DFT results

Crystal, Space group, System, Theory, Remark, V/N [Å3/atom], experimental value
silver aluminium diselenide (AgAlSe2), R-3m, -, PBEsol, -, 22.7, AgAlSe2 (I-42d): volume 23.83 Å³/atom (diffraction)
3R-molybdenum(IV) telluride, -, -1.5% (0001) biaxial strain, LDA, -, 23.8, unstrained MoTe2 (P63/mmc): volume 24.96 Å³/atom (diffraction)
dizirconium carbide (Zr2C), P42/mnm, -, r2SCAN, -, 17.2, -
La2AgC, R-3m, -, mBEEF, -, 24.8, -
Sc2InAl2N5, R-3m, -, r2SCAN, -, 10.4, -
ThSiSe, I4/mmm, -, HSE06, -, 23.3, -
BiSbTe3, C2/m, -, r²SCAN+D3(BJ), -, 34.5, -
α-quartz silicon(IV) oxide, -, P = 3 GPa, non-SCC DFTB (tight binding), -, 11.3, "SiO2 (P3221) at ambient pressure: volume 12.58 Å³/atom (298 K, diffraction)"
ordered Hf0.75Zr0.25S2, P2/m, -, HSE06, -, 22.1, -
TiRh2, P2/m, -, r²SCAN+rVV10, -, 14.1, -
CaRu2GeAs, I4mm, +1% (100) biaxial strain, r2SCAN, -, 18.2, -
Mo6SnPt, Pm-3, -, LDA, -, 15.4, -
rhombohedral barium bismuth oxide, R-3, uniaxially strained by -0.8% along [0001], PBEsol, -, 16.3, unstrained BaBiO3 (R-3): volume 16.52 Å³/atom (diffraction)
K3RbGe2As4, Cm, -2% uniaxial strain along [100], PBEsol, -, 30.6, -
VPd6In, P4/mmm, -, PBEsol, -, 14.8, -
nickel trialuminide (NiAl3), C2/m, uniaxially strained by +1% along [100], HSE06, doubtful: it relaxed to a cell whose proportions differ from the given one's by over 8%, 14.2, -
VFeCoSi, F-43m, -, PBEsol, -, 10.9, -
Cu2FeSiS4, I-42m, -, r2SCAN, not the ground state, 17.8, -
Mo2AlRh, Cmmm, -, SCAN, -, 14.6, -
MnP-type platinum monogermanide, -, +0.75% (100) biaxial strain, r2SCAN, -, 16.5, unstrained PtGe (Pnma): volume 16.14 Å³/atom (diffraction)
PdPt3B2, Pm, -, PBEsol, -, 12.8, -
ScSb3Se3Te3, Pm, -, rVV10, -, 30.5, -
manganous sulfide (MnS), I-4m2, -, r²SCAN0, -, 22.3, MnS (F-43m): volume 21.95 Å³/atom (diffraction)
InB4P5, R3m, -, PBEsol, -, 13.6, -
NbFeNiGa, I-4m2, -, r²SCAN+rVV10, -, 13.1, -
CoMn8, I4/mmm, -, PET-OMat-S (machine-learned potential), not the ground state, 11.1, -
stannic sulfide (SnS2), I-42d, -, PBEsol, -, 27.7, -
CaSn2Te3, P-3m1, -, PET-OMat-S (machine-learned potential), -, 33.2, -
Li2InCl3, P-4m2, P = 4 GPa, SevenNet-l3i5 (machine-learned potential), -, 20.8, -
Ta2FeCoNi4, Cmmm, -, BEEF-vdW, -, 12.5, -
Al2BP2As, P3m1, +0.5% (0001) biaxial strain, PBEsol, -, 18.3, -
MgZn2Sb2, P-3m1, -, PET-OMat-S (machine-learned potential), -, 24.2, -